According to LDA, LaAl6 (space group Pm-3m) has a calculated band-gap energy of 0.00 eV. Experimentally, unstrained AlAs (F-43m) has a band gap of 2.16 eV (298 K). According to GW (G0W0 from PBE), AlAs ((110) in-plane biaxial strain of -1.6%) has a calculated band-gap energy of 1.83 eV. According to HSE06@PBE, B2SbP (space group P-4m2) has a calculated band-gap energy of 1.19 eV. At the PBEsol level, In2AlN3 (space group P-3m1) shows a calculated band-gap energy of 1.16 eV. In experiments on Sn (α, Fd-3m), the band gap is 0.0 eV (0 K). According to PBEsol, Sn (space group P63/mmc) has a calculated band-gap energy of 0.00 eV. Experimentally, unstrained LiCl (NaCl structure, Fm-3m) has a band gap of 9.4 eV. At the GW (G0W0 from PBE) level, rock-salt LiCl (space group Fm-3m) ((110)-plane biaxial strain: +3%, cell clamped out of plane) shows a calculated band-gap energy of 8.56 eV. At the GW (G0W0 from PBE) level, NaInSe2 (space group R-3m) shows a calculated band-gap energy of 1.88 eV. Measurements on Ga3P2Sb (alloy, F-43m) find a band gap of 1.65 eV (film). According to HSE06@PBE, Ga3P2Sb (space group I-4m2) has a calculated band-gap energy of 1.23 eV. Measurements on CdS (phase not stated) find a band gap of 2.4 eV (direct, bulk). At the PBE+SOC level, rock-salt CdS (space group Fm-3m) shows a calculated band-gap energy of 0.24 eV. According to LDA, NaNCO (space group R3m) ((0001) in-plane biaxial strain of +2.4%) has a calculated band-gap energy of 4.26 eV. In the lab, unstrained Na3Sb (α, P63/mmc) shows a band gap of 1.1 eV. At the GW (G0W0 from PBE) level, hexagonal Na3Sb (space group P63/mmc) (+2% biaxial strain in the (0001) plane, other dimensions held) shows a calculated band-gap energy of 0.85 eV. Experiment gives FeSi (B20, P213) at ambient pressure a band gap of 0.06 eV (approximate value). At the PBE level, ε-FeSi (space group P213) (at 6 GPa) (remark: doubtful: the gap is so narrow that the bands may be crossed or inverted) shows a calculated band-gap energy of 0.14 eV. At the LDA level, Heusler LuPd2Pb (space group Fm-3m) shows a calculated band-gap energy of 0.00 eV. In experiments on unstrained PbTe (rock salt, Fm-3m), the band gap is 0.19 eV (4 K, earlier experiment). According to PBEsol0, altaite (PbTe) ((001) in-plane biaxial strain of +1.5%) has a calculated band-gap energy of 1.58 eV. At the LDA level, Ga4Sb3P (space group P-43m) shows a calculated band-gap energy of 0.00 eV. At the HSE06 level, InBN2 (space group P-4m2) shows a calculated band-gap energy of 1.98 eV.